Simulation summary

SrBiSbO6 (P312), at 20 GPa by r2SCAN meta-GGA -> volume 12.9 Å³ per atom
body-centered cubic Rb by GGA-PBEsol -> volume 86.0 Å³ per atom [observed: volume = 88.14 Å³/atom (77 K, diffraction)]
LaScO3 (P3m1) by GGA-PBE -> volume 13.9 Å³ per atom [observed: LaScO3 (Pnma): volume = 13.31 Å³/atom (diffraction)]
ferroelectric LiTaO3 (R3c) by PET-MAD-S 1.6 (machine-learned potential) -> volume 10.5 Å³ per atom [observed: volume = 10.57 Å³/atom (293 K, diffraction)]
SnMoS4 (P-6m2), +4.5% uniaxial strain along [0001] by DFT-LDA -> volume 19.5 Å³ per atom
Sb₃AlO₄S₂ (Amm2), at a pressure of 8 GPa by GGA-PBEsol -> volume 14.0 Å³ per atom
WSnO₅ (Pm) by GGA-PBEsol -> volume 13.6 Å³ per atom
PbSiGe₂ (P3m1), at a pressure of 1.5 GPa by GGA-PBEsol -> volume 26.2 Å³ per atom
SrTaNb2O6 (Amm2), -1% biaxial strain in the (100) plane by DFT-LDA -> volume 12.1 Å³ per atom
PbMg₂Ca (P4/mmm) by GGA-PBEsol -> volume 27.1 Å³ per atom
Ge₂Sc₂Te₅ (P3̄m1), P3̄m1 site ordering, fraction of unlike pairs = 14% by rev-vdW-DF2 -> volume 28.6 Å³ per atom
Ga₂InScO₆ (R3), R3 site ordering, fraction of unlike pairs = 100% by GGA-PBEsol -> volume 10.8 Å³ per atom
Ti2CdPb (Pmmm), +0.75% biaxial strain in the (001) plane by WC -> volume 19.4 Å³ per atom
W3Mo3B2P2 (Amm2), -2% biaxial strain in the (001) plane by GGA-PBE -> volume 12.7 Å³ per atom
CdZnS2 (P3m1), +3% biaxial strain in the (0001) plane by GGA-PBE -> volume 24.0 Å³ per atom
TiN, biaxially strained by +1.5% in the (001) plane by optB86b-vdW -> volume 9.7 Å³ per atom [observed: unstrained TiN (Fm-3m): volume = 9.49 Å³/atom (diffraction)]
cubic perovskite CrBaO₃ (Pm3̄m) by PET-OMat-S (machine-learned potential) (remark: not the ground state) -> volume 12.6 Å³ per atom
HfC (P3m1) by DFT-LDA -> volume 13.5 Å³ per atom
VI2 (P-3m1) by PBE+D3(BJ) -> volume 30.7 Å³ per atom
ordered Hf₀.₅Zr₀.₅Cl₄ (P2) by PET-OMAD-S+D3(BJ) (machine-learned potential) -> volume 25.5 Å³ per atom
orthorhombic Ba₂SiO₄ (Pnma) by GGA-PBEsol -> volume 15.6 Å³ per atom [observed: volume = 15.84 Å³/atom (diffraction)]
WVN₂ (P6₃/mmc) by PET-OMat-S (machine-learned potential) -> volume 9.4 Å³ per atom
ZnLi (R3̄m), at a pressure of 6 GPa by PET-OMat-S (machine-learned potential) -> volume 13.4 Å³ per atom [observed: ZnLi (Fd-3m) at ambient pressure: volume = 15.14 Å³/atom (diffraction)]
fluorite-type MgF2 (Fm-3m) by GGA-PBEsol -> volume 9.9 Å³ per atom [observed: MgF2 (P42/mnm): volume = 10.73 Å³/atom (diffraction)]